## ordered Bi2S1.5Te1.5 (C2/m, no. 12)
PET-OMAD-S (machine-learned potential) results
remark: doubtful: it includes the strain energy of another functional's geometry
E_f: -0.27 eV per atom

## proustite Ag3AsS3
DFT (PBEsol) results
E_f: -0.09 eV per atom
experiment: formation enthalpy -111.3 kJ/mol (powder, 298 K, high-temperature reaction calorimetry)

## ordered Mg0.5Cd0.5SnSi2O6 (C2, no. 5)
DFT-LDA results
remark: doubtful: it includes the strain energy of another functional's geometry
E_f: -2.55 eV per atom

## ordered W0.25Mo0.75Se2 (Pmm2, no. 25)
optB88-vdW results
remark: doubtful: it includes the strain energy of another functional's geometry
E_f: -0.65 eV per atom

## ordered Al0.25In0.5Ga0.25P0.75As0.25 (Cm, no. 8)
SevenNet-0 (machine-learned potential) results
E_f: -0.35 eV per atom

## ordered KNaSi0.25Ge0.75As2 (C2, no. 5)
TPSS results
remark: doubtful: it includes the strain energy of another functional's geometry
E_f: -0.38 eV per atom

## Ti3Pt3Ge2Si (P3m1, no. 156)
DFT (PBE) results
E_f: -0.88 eV per atom

## Li4TaBiNb2O12 (R3, no. 146)
r2SCAN meta-GGA results
remark: doubtful: it includes the strain energy of another functional's geometry
E_f: -2.43 eV per atom

## Co5ZnO8 (F-43m)
RPBE results
remark: doubtful: it includes the strain energy of another functional's geometry
E_f: -0.90 eV per atom

## LiBiCl4 (C2/m, no. 12), sheet, 1 layer
PET-OMAD-S+D3(BJ) (machine-learned potential) results
E_f: -1.28 eV per atom

## β-Si3N4 (P6_3/m, no. 176)
DFT-LDA results
remark: doubtful: it includes the strain energy of another functional's geometry
E_f: -1.47 eV per atom
experiment: formation enthalpy -828 kJ/mol (powder, 298.15 K, fluorine combustion calorimetry)

## Ta2VC3 (Immm, no. 71)
DFT (PBE) results
E_f: -0.57 eV per atom

## ordered Sn0.25Si0.5Ge0.25O2 (P1, no. 1)
r2SCAN+D3(BJ) results
remark: doubtful: it includes the strain energy of another functional's geometry
E_f: -2.31 eV per atom

## Bi3Se4 (R-3m, no. 166), sheet, 1 layer
r2SCAN+D4 results
E_f: -0.32 eV per atom

## ordered Sc0.6Al0.3In0.1N (Pm, no. 6)
DFT (PBE) results
remark: doubtful: it includes the strain energy of another functional's geometry
E_f: -1.60 eV per atom

## Cs2SnBr2ClI3 (Fmm2, no. 42)
PET-OMAD-S (machine-learned potential) results
E_f: -1.26 eV per atom

## Ru3Pt (Imm2, no. 44)
r2SCAN+SOC results
remark: doubtful: it includes the strain energy of another functional's geometry
E_f: 0.06 eV per atom

## BaCuCoAs2 (I-4m2)
PET-OMat-S (machine-learned potential) results
E_f: -0.50 eV per atom

## CoIr3C (P4/mmm, no. 123)
PET-OMat-S (machine-learned potential) results
E_f: 0.48 eV per atom

## HfTa4C5 (R-3m, no. 166)
r2SCAN+rVV10 results
E_f: -0.85 eV per atom

## TiNbCN (R3m)
DFT (PBEsol) results
E_f: -1.23 eV per atom

## ordered Sc0.5Ga0.5N (C2, no. 5)
PET-OMat-S+D3(BJ) (machine-learned potential) results
E_f: -1.11 eV per atom

## CdZn2S2Se (I-4m2, no. 119)
PET-MAD-S 1.6 (machine-learned potential) results
E_f: -0.90 eV per atom

## ordered SrZr0.5Ti0.5O3 (I4/m, no. 87)
r2SCAN meta-GGA results
E_f: -3.56 eV per atom